Crystal & Space group & System & Functional & Computed band gap [eV] & measured \\
\hline
In2GaP3 & I-4m2 & at 2 GPa & optB88-vdW & 0.69 & - \\
CsRbNa2Ti2O6 & Amm2 & - & HSE06 hybrid DFT & 5.29 & - \\
Ca3PI3 & Pmm2 & - & DFT-LDA & 1.80 & - \\
Pb2LaS3 & P-3m1 & - & WC & 0.00 & - \\
GaAl2N3 & P3m1 & biaxially strained by +1% in the (0001) plane & HSE06 hybrid DFT & 4.26 & GaAl2N3 (alloy, P63mc): band gap = 4.87 eV (film, optical transmittance and reflectance) \\
wurtzite beryllia & - & - & HSE06 hybrid DFT & 9.53 & band gap = 10.6 eV \\
GaAl2P2Sb & P3m1 & - & HSE06 hybrid DFT & 0.80 & - \\
KGaSnS4 & I-4 & biaxially strained by -1.5% in the (001) plane & HSE06 hybrid DFT & 3.63 & unstrained KGaSnS4 (cubic, Pa-3): band gap = 2.1 eV \\
CaZnGe & Cmcm & - & HISS & 0.00 & - \\
indium antimony telluride & Immm & - & DFT (PBEsol) & 0.00 & - \\
SnSi3 & Pmmn & -2.25% biaxial (010) strain at constant perpendicular cell length & r2SCAN meta-GGA & 0.30 & - \\
InB4PSbAs3 & P1 & - & QSGW & 1.58 & - \\
Cs4Sn4Br5Cl7 & Pm & - & rev-vdW-DF2 & 2.58 & - \\
HfZr4 & I4/m & - & HSEsol & 0.00 & - \\
Hf4CN3 & I4/mmm & - & r2SCAN+rVV10+SOC & 0.00 & - \\
BaPt2B2C & I4/mmm & - & AM05 & 0.00 & - \\